{"formula": "NaBa2RuO6", "case": "(110) film, about 12 Å thick, with N for the outermost O", "xc": "DFT-HSE06", "remark": "doubtful", "computed minimum direct band gap [eV]": 0.846}
{"formula": "BaPdSbO6", "sg": "#149", "case": "(11-20) face, 10.5 Å slab", "xc": "DFT-PBEsol", "remark": "doubtful: the gap is so narrow that the bands may be crossed or inverted", "computed minimum direct band gap [eV]": 0.050}
{"formula": "MgCdZnSe3 (magnesium cadmium zinc selenide)", "sg": "#186", "case": "(10-10) face, 10.8 Å slab", "xc": "HISS", "computed minimum direct band gap [eV]": 2.880}
{"formula": "ordered Si0.5Sn0.5", "sg": "#69", "case": "(0 0 1) face, slab thickness 5.5 Å, H-passivated", "xc": "DFT-HSE06", "computed minimum direct band gap [eV]": 1.422}
{"formula": "Ba2SbSnP", "sg": "#11", "xc": "DFT-HSE06", "computed minimum direct band gap [eV]": 0.883}
{"formula": "BaCa2Br6", "sg": "P-31m", "case": "(11-20) surface, 7.4 Å film", "xc": "DFT-HSE06", "computed minimum direct band gap [eV]": 5.531}
{"formula": "Rb2Te5 (rubidium telluride)", "sg": "#12", "case": "(1 1 0) face, 13.5 Å slab", "xc": "sX-LDA", "computed minimum direct band gap [eV]": 1.236}
{"formula": "GaAl4PAs4", "sg": "#8", "case": "(0 1 0) face, 4.0 Å slab", "xc": "HISS", "computed minimum direct band gap [eV]": 2.958}
{"formula": "lithium aluminum diselenide", "sg": "#33", "case": "(0 1 0) face, 16.5 Å slab", "xc": "DFT (LDA)", "computed minimum direct band gap [eV]": 2.837, "measured": "bulk LiAlSe2 (Pna21): band gap 3.6 eV (powder, optical band gap)"}
{"formula": "GeSi2", "sg": "I41/amd", "case": "(110) surface, 6.9 Å film, hydrogen-capped", "xc": "HISS", "computed minimum direct band gap [eV]": 2.668}
{"formula": "Sb2SeTe2", "sg": "P21/m", "case": "sheet, 3 layers", "xc": "HSE06+D3", "computed minimum direct band gap [eV]": 0.715, "measured": "bulk Sb2SeTe2 (alloy, R-3m): band gap 0.38 eV (4.2 K, infrared transmission)"}
{"formula": "Ba2CdSb2", "sg": "Cmc21", "case": "(100) surface, 4.9 Å film", "xc": "HSEsol", "computed minimum direct band gap [eV]": 1.632}
{"formula": "BeCd4SSe4", "sg": "#160", "case": "(11-20) face, 6.2 Å slab", "xc": "DFT-HSE06", "computed minimum direct band gap [eV]": 2.536}
{"formula": "InAl2As3", "sg": "Cmc21", "case": "(110) surface, 12.3 Å film", "xc": "HSE12s", "computed minimum direct band gap [eV]": 2.265}
{"formula": "Tl2SeI4", "sg": "#139", "case": "(1 0 1) face, 5.9 Å slab", "xc": "DFT-HSE06", "computed minimum direct band gap [eV]": 2.371}
{"formula": "TlNbOF4", "sg": "C2", "case": "(100) surface, 13.9 Å film", "xc": "DFT-PBEsol", "computed minimum direct band gap [eV]": 3.942}